Task: estimate the DFT-PBEsol result for cadmium mercury sulfide (CdHgS₂) (P3m1) (biaxially strained by -0.75% in the (0001) plane).
Answer: length of lattice vector a 4.119 Å, lattice parameter c 6.798 Å, ρ 6.270 g/cm3, average nearest-neighbor distance 2.528 Å, minimum distance from Hg to its nearest neighbors 2.538 Å and longest Hg bond length in the first coordination shell 2.543 Å

Q: What does PBE+D3(BJ) give for In3GaTe2Se2 (P3m1)?
A: The length of lattice vector a is 4.119 Å, the lattice parameter c is 16.92 Å, the ρ is 5.526 g/cm3, the average nearest-neighbor distance is 2.709 Å, the minimum distance from Se to its nearest neighbors is 2.588 Å and the longest Se bond length in the first coordination shell is 2.680 Å.

Q: What does DFT-PBEsol give for niobium oxide (NbO₂) (I4₁/amd) (+1.5% [001] uniaxial strain)?
A: The length of lattice vector a is 3.998 Å, the lattice parameter c is 8.843 Å, the ρ is 5.871 g/cm3, the average nearest-neighbor distance is 2.000 Å, the minimum distance from O to its nearest neighbors is 2.000 Å and the longest O bond length in the first coordination shell is 2.154 Å.
Experimentally, unstrained NbO2 (I41/a) has a density of 5.9 g/cm³ (single crystal, 293 K).

Q: What does DFT-PBEsol give for barium iron tantalum oxide (Ba₂FeTaO₆) (P4/mmm)?
A: The length of lattice vector a is 3.987 Å, the lattice parameter c is 8.314 Å, the ρ is 7.631 g/cm3 and the average nearest-neighbor distance is 2.136 Å.

Q: What does DFT-r2SCAN give for lutetium lanthanum ruthenium silicide (LuLaRu₆Si₄) (P6/mmm) (biaxially strained by -3% in the (0001) plane)?
A: The length of lattice vector a is 5.406 Å, the lattice parameter c is 7.407 Å, the ρ is 9.146 g/cm3, the average nearest-neighbor distance is 2.530 Å, the minimum distance from Si to its nearest neighbors is 2.404 Å and the longest Si bond length in the first coordination shell is 2.439 Å.

Q: What does DFT-PBE give for indium gallium aluminum nitride (In₄GaAl₃N₈) (Cm)?
A: The length of lattice vector a is 22.57 Å, the lattice parameter b is 3.347 Å, the lattice parameter c is 5.848 Å, the ρ is 5.611 g/cm3, the average nearest-neighbor distance is 1.986 Å and the β angle of the conventional unit cell is 104.6 degrees.

Task: estimate the DFT-r2SCAN result for HfNb2N3 (P2/m).
Answer: length of lattice vector a 5.484 Å, lattice parameter b 3.138 Å, lattice parameter c 7.674 Å, ρ 10.22 g/cm3, average nearest-neighbor distance 2.199 Å and β angle of the conventional unit cell 90.13 degrees

Task: estimate the DFT-PBEsol result for Mg2CdFeO4 (P4/mmm) (at 5 GPa).
Answer: length of lattice vector a 3.952 Å, lattice parameter c 5.706 Å, ρ 5.234 g/cm3, average nearest-neighbor distance 2.091 Å, minimum distance from Mg to its nearest neighbors 2.437 Å and longest Mg bond length in the first coordination shell 2.437 Å

Q: What does DFT-PBEsol give for indium gallium magnesium oxide (InGaMgO₄) (R3m) (+1% [0001] uniaxial strain)?
A: The length of lattice vector a is 3.335 Å, the lattice parameter c is 25.56 Å, the ρ is 5.520 g/cm3, the average nearest-neighbor distance is 1.992 Å, the minimum distance from Ga to its nearest neighbors is 1.927 Å and the longest Ga bond length in the first coordination shell is 1.968 Å.

Task: estimate the DFT-r2SCAN result for hcp Ru (P6₃/mmc).
Answer: length of lattice vector a 2.709 Å, lattice parameter c 4.264 Å, ρ 12.39 g/cm3, average nearest-neighbor distance 2.644 Å, minimum distance from Ru to its nearest neighbors 2.644 Å and longest Ru bond length in the first coordination shell 2.709 Å
Experimentally, it has a = 2.704, c = 4.282 Å (hcp, 298 K) and a density of 12.44 g/cm³.

Task: estimate the DFT-PBEsol result for ZnCdSeTe (Pmm2).
Answer: length of lattice vector a 4.269 Å, lattice parameter b 4.285 Å, lattice parameter c 18.25 Å, ρ 5.734 g/cm3, average nearest-neighbor distance 2.585 Å and minimum distance from Se to its nearest neighbors 2.495 Å

Task: estimate the DFT-PBEsol result for tetragonal ZrH₂.
Answer: length of lattice vector a 3.517 Å, lattice parameter c 4.332 Å, ρ 5.779 g/cm3 and average nearest-neighbor distance 2.065 Å
When it is measured, a = 3.52, c = 4.45 Å (tetragonal) and the density is 5.47 g/cm³.

Task: estimate the DFT-PBEsol result for titanium chromium carbide (TiCrC₂) (R3̄m) (-1.2% [0001] uniaxial strain).
Answer: length of lattice vector a 2.938 Å, lattice parameter c 14.25 Å, ρ 5.792 g/cm3, average nearest-neighbor distance 2.053 Å, minimum distance from Ti to its nearest neighbors 2.108 Å and longest Ti bond length in the first coordination shell 2.108 Å

Q: What does DFT-PBE give for SnGe₃SeTe₃ (Cm) (biaxially strained by +1% in the (001) plane)?
A: The length of lattice vector a is 14.35 Å, the lattice parameter b is 4.274 Å, the lattice parameter c is 7.605 Å, the ρ is 5.814 g/cm3, the average nearest-neighbor distance is 2.831 Å and the minimum distance from Te to its nearest neighbors is 2.847 Å.

Q: What does DFT-PBE give for TeO3 (R-3c) (at 15 GPa)?
A: The length of lattice vector a is 4.762 Å, the lattice parameter c is 13.10 Å, the ρ is 6.801 g/cm3, the average nearest-neighbor distance is 1.920 Å, the minimum distance from Te to its nearest neighbors is 1.920 Å and the longest Te bond length in the first coordination shell is 1.920 Å.
Experiment gives TeO3 (R-3c) at ambient pressure a = 4.901, c = 13.03 Å (powder X-ray diffraction) and a density of 5.07 g/cm³.

Q: What does DFT-r2SCAN give for TaNb4CN4 (Amm2) (at 4 GPa)?
A: The length of lattice vector a is 2.862 Å, the lattice parameter b is 2.958 Å, the lattice parameter c is 25.60 Å, the ρ is 9.509 g/cm3, the average nearest-neighbor distance is 2.217 Å and the minimum distance from N to its nearest neighbors is 2.189 Å.

Task: estimate the DFT-PBE result for the Ti-Fe-Co compound TiFe₃Co₂ (Cmmm) (biaxially strained by -1% in the (010) plane) (remark: doubtful).
Answer: length of lattice vector a 3.964 Å, lattice parameter b 12.26 Å, lattice parameter c 2.921 Å, ρ 7.793 g/cm3, average nearest-neighbor distance 2.459 Å and minimum distance from Co to its nearest neighbors 2.458 Å

Q: What does DFT-PBEsol give for scandium copper aluminum oxide (ScCu₂AlO₄) (C2/m)?
A: The length of lattice vector a is 11.41 Å, the lattice parameter b is 3.025 Å, the lattice parameter c is 5.293 Å, the ρ is 4.836 g/cm3, the average nearest-neighbor distance is 1.873 Å and the β angle of the conventional unit cell is 98.69 degrees.

Task: estimate the DFT-PBE result for iron nickel oxide (Fe₅NiO₈) (R3̄m) (biaxially strained by +1% in the (0001) plane) (remark: not the ground state).
Answer: length of lattice vector a 6.020 Å, lattice parameter c 14.54 Å, ρ 5.085 g/cm3, average nearest-neighbor distance 1.969 Å, minimum distance from Fe to its nearest neighbors 1.920 Å and longest Fe bond length in the first coordination shell 2.074 Å

Q: What does PBE+D3(BJ) give for TaWSSe₃ (P3m1) (-3% [112̄0] uniaxial strain)?
A: The length of lattice vector a is 3.314 Å, the lattice parameter c is 12.56 Å, the ρ is 8.976 g/cm3, the average nearest-neighbor distance is 2.505 Å, the minimum distance from W to its nearest neighbors is 2.526 Å and the longest W bond length in the first coordination shell is 2.550 Å.

Task: estimate the DFT-r2SCAN result for Sn2GeC (P-4m2) (-2% biaxial strain in the (001) plane).
Answer: length of lattice vector a 3.855 Å, lattice parameter c 5.760 Å, ρ 6.249 g/cm3, average nearest-neighbor distance 2.343 Å, minimum distance from C to its nearest neighbors 2.273 Å and longest C bond length in the first coordination shell 2.273 Å

Task: estimate the DFT-PBEsol result for the Nb-V-Re compound Nb₂VRe (P2/m) (+2% [010] uniaxial strain).
Answer: length of lattice vector a 2.726 Å, lattice parameter b 4.513 Å, lattice parameter c 5.163 Å, ρ 11.26 g/cm3, average nearest-neighbor distance 2.679 Å and minimum distance from Re to its nearest neighbors 2.683 Å

Task: estimate the DFT-PBEsol result for Pd (Fm3̄m).
Answer: length of lattice vector a 3.873 Å, ρ 12.17 g/cm3, average nearest-neighbor distance 2.738 Å, minimum distance from Pd to its nearest neighbors 2.738 Å and longest Pd bond length in the first coordination shell 2.738 Å
Experimentally, it has a = 3.891 Å (fcc, powder, 298 K, X-ray diffraction) and a density of 12 g/cm³ (at STP).

Task: estimate the DFT-PBE result for the Ho-Mn-Os compound Ho₂Mn₃Os (Ama2).
Answer: length of lattice vector a 8.745 Å, lattice parameter b 9.151 Å and lattice parameter c 5.131 Å

Task: estimate the DFT-r2SCAN result for LaYH6O6 (P-6) (-2.4% biaxial strain in the (0001) plane).
Answer: length of lattice vector a 6.259 Å, lattice parameter c 3.742 Å, ρ 4.315 g/cm3, average nearest-neighbor distance 1.175 Å, minimum distance from La to its nearest neighbors 2.484 Å and longest La bond length in the first coordination shell 2.556 Å

Task: estimate the DFT-PBEsol result for hafnium tantalum niobium nitride (HfTaNbN₃) (P2₁/m).
Answer: length of lattice vector a 5.509 Å, lattice parameter b 3.091 Å, lattice parameter c 7.622 Å, ρ 12.65 g/cm3, average nearest-neighbor distance 2.173 Å and β angle of the conventional unit cell 90.23 degrees

Task: estimate the PBE+D3(BJ) result for SnGeSSe₃ (Pm) (biaxially strained by +1.6% in the (001) plane).
Answer: length of lattice vector a 6.459 Å, lattice parameter b 3.743 Å, lattice parameter c 11.53 Å, ρ 5.485 g/cm3, average nearest-neighbor distance 2.601 Å and minimum distance from Ge to its nearest neighbors 2.493 Å

Q: What does r²SCAN+D3(BJ) give for NbMo3Se8 (Pmm2) (-2.25% biaxial strain in the (001) plane)?
A: The length of lattice vector a is 3.269 Å, the lattice parameter b is 12.57 Å, the lattice parameter c is 5.839 Å, the ρ is 7.008 g/cm3, the average nearest-neighbor distance is 2.525 Å and the minimum distance from Mo to its nearest neighbors is 2.518 Å.

Q: What does DFT-PBE give for Sm2Fe3Zn3Si3 (Amm2)?
A: The length of lattice vector a is 3.973 Å, the lattice parameter b is 12.71 Å and the lattice parameter c is 7.336 Å.

Q: What does DFT-r2SCAN give for iron vanadium oxide (FeVO₃) (R3c) (biaxially strained by +1.5% in the (0001) plane)?
A: The length of lattice vector a is 5.124 Å, the lattice parameter c is 13.38 Å, the ρ is 5.068 g/cm3, the average nearest-neighbor distance is 1.960 Å, the minimum distance from Fe to its nearest neighbors is 2.003 Å and the longest Fe bond length in the first coordination shell is 2.175 Å.

Q: What does DFT-PBE give for niobium zirconium chromium nitride (NbZrCrN₃) (I4mm)?
A: The length of lattice vector a is 3.142 Å, the lattice parameter c is 13.20 Å, the ρ is 7.091 g/cm3 and the average nearest-neighbor distance is 2.090 Å.

Task: estimate the DFT (LDA) result for calcium bismuth tantalum oxide (Ca₂BiTaO₆) (I4/m) (at a pressure of 2 GPa).
Answer: length of lattice vector a 5.666 Å, lattice parameter c 8.319 Å, ρ 7.039 g/cm3, average nearest-neighbor distance 2.082 Å, minimum distance from O to its nearest neighbors 1.944 Å and longest O bond length in the first coordination shell 1.969 Å